With DFT-PBEsol, we obtain for stannous sulfate in Pnma, no. 62 a V/N of 13.9 A^3/atom. In the lab, it shows a volume of 13.87 Å³/atom (diffraction).
Calculations on alpha-GeTe in R3m with DFT (LDA) yield a V/N of 25.4 A^3/atom. Measurements on GeTe (Fm-3m) find a volume of 27.16 Å³/atom (diffraction).
With GW (G₀W₀@PBE), we obtain for MgGeO2 in P4mm, no. 99 a computed smallest direct gap of 3.285 eV.
With DFT-PBEsol, we obtain for BaSrMgReO6 in F-43m, no. 216 (+1.5% uniaxial deformation along [001]) a magnetization M of 0.07 μB/atom.
Calculations on Pt2SSe3 in P-1, no. 2 with SevenNet-0 (machine-learned potential) (remark: doubtful: it includes the strain energy of another functional's geometry) yield a relative energy vs. Pm ordering of -0.944 meV/atom.
With DFT-HSE06, we obtain for Ca2SnZrO6 in Fm-3m, no. 225 a computed Eg of 5.42 eV.
Calculations on Ni3Pt in Fm-3m, no. 225 with DFT-PBE yield a calculated density of 12.50 g/cm³, a ⟨dNN⟩ of 2.520 Å, a lattice parameter a of 5.820 Å and an average of the 8 shortest interatomic distances from the Pt site of 2.520 Å.
Calculations on Mg2HfSnO6 in Fm-3m, no. 225 (at 4.5 GPa) with DFT-r2SCAN (remark: doubtful) yield a hole effective mass mh* harmonically averaged over directions of 1.425 m_e.
Calculations on MoWO6 in P4/mmm, no. 123 (biaxial ε∥ = +1%, (001) plane) with DFT-r2SCAN yield a softest optical mode frequency at q = 0 (negative if unstable) of -427.2 cm-1.
Calculations on Na3Cl2Br in P-6m2, no. 187 with DFT-r2SCAN yield a hole effective mass mh* harmonically averaged over directions of 1.121 m_e.
Calculations on V6FeGe in Pm-3, no. 200 with DFT-PBE yield a V/N of 13.1 A^3/atom.
Calculations on Ba2ZrTiO6 in Amm2, no. 38 (-0.5% uniaxial deformation along [100]) with rigid-ion Morse (force field) (remark: doubtful) yield a V/N of 13.8 A^3/atom.
With DFT-PBEsol, we obtain for Te2PbO6 in P21/c, no. 14 a calculated density of 6.394 g/cm³, a lattice parameter a of 5.840 Å, a conventional unit-cell parameter β of 119.1 degrees and an average of the 6 shortest interatomic distances from the Pb site of 2.189 Å.
Calculations on manganese monosulfide in P63/mmc, no. 194 (at 2 GPa) with DFT-PBEsol (remark: doubtful) yield a mean carrier speed at the Fermi energy of 3.483 10⁵ m/s.
Calculations on RhCoAl2 in P4/mmm, no. 123 (+0.75% uniaxial deformation along [100]) with DFT (LDA) yield an electronic density of states near the Fermi level (within about 0.2 eV) of 0.395 states/eV per atom and a mean carrier speed at the Fermi energy of 3.677 10⁵ m/s.
With DFT-PBE, we obtain for Sb2TiAlO6 in Pmm2, no. 25 (at 5 GPa) (remark: doubtful: it relaxed to a cell whose proportions differ from the given one's by over 8%) a V/N of 11.8 A^3/atom.
With DFT-PBEsol, we obtain for lithium indium telluride in R3m, no. 160 a lattice parameter a of 4.507 Å, a lattice parameter c of 21.70 Å, a calculated density of 4.919 g/cm³ and a ⟨dNN⟩ of 2.702 Å. Experimentally, LiInTe2 (tetragonal, I-42d) has a density of 4.87 g/cm³.
With MACE-MPA-0 (machine-learned potential), we obtain for tetragonal LaC2 in I4/mmm (+0.8% uniaxial strain along [001]) a softest optical mode frequency at q = 0 (negative if unstable) of 258.4 cm-1.
Calculations on CaMg7Si4 in P-43m, no. 215 with HSEsol yield a computed Eg of 0.75 eV.
Calculations on CoNi2Si6 in P-3m1, no. 164 (biaxial ε∥ = -0.75%, (0001) plane) with DFT-PBE yield a V/N of 13.0 A^3/atom.
With DFT-PBE, we obtain for aluminum nitride (+1% uniaxial deformation along [0001]) a conduction-band effective mass of 0.30 m_e.
Calculations on Cs2AuAsI6 in I4/mmm, no. 139 with PW91 yield a computed Eg of 0.00 eV.
With DFT-r2SCAN, we obtain for beta-tin(IV) nitride an E_form of 0.21 eV atom⁻¹.
Calculations on RbCaF3 in Pm-3m with DFT-r2SCAN yield a calculated density of 3.441 g/cm³, a ⟨dNN⟩ of 2.409 Å, a lattice parameter a of 4.450 Å and an average of the 6 shortest interatomic distances from the Ca site of 2.225 Å. As measured, RbCaF3 (Pm-3m) has a density of 3.429 g/cm³ (cubic perovskite, 298 K, X-ray density) and a = 4.452 Å (cubic perovskite, X-ray powder diffraction).